* beta-SrCN$_2$: r2SCAN+D4 formation energy per atom -1.01 eV per atom [observed: SrCN2 (phase not stated): formation enthalpy -72.5 kcal/mol (298 K)]
* CdCr$_2$S$_4$ thiospinel: r2SCAN+D4 magnetic moment 0.86 μB per atom [observed: saturation moment per atom 0.86 μB (spinel)]
* Si$_2$ON$_2$ (No. 36): r2SCAN+rVV10 formation energy per atom -1.87 eV per atom [observed: formation enthalpy -888 kJ/mol, or -1.84 eV/atom (powder, 298.15 K, Knudsen-cell mass spectrometry)]
* hP12-WB$_2$ (No. 194): r2SCAN+rVV10 E$_{coh}$ 7.34 eV per atom